Simulation summary

r2SCAN gives orthorhombic K2TeOF4 [Cmcm] (pressure: 5 GPa) a cell parameter a of 6.071 Å, a b lattice parameter of 12.43 Å, a lattice parameter c of 6.407 Å, a mass per unit volume of 4.092 g/cm3, an average distance from each atom to its closest neighbor of 2.136 Å and a smallest first-neighbour distance of fluorine of 2.053 Å. Experimentally, K2TeOF4 (Cmcm) has a = 6.3, b = 13.989, c = 6.517 Å (diffraction, on the paper's own axes).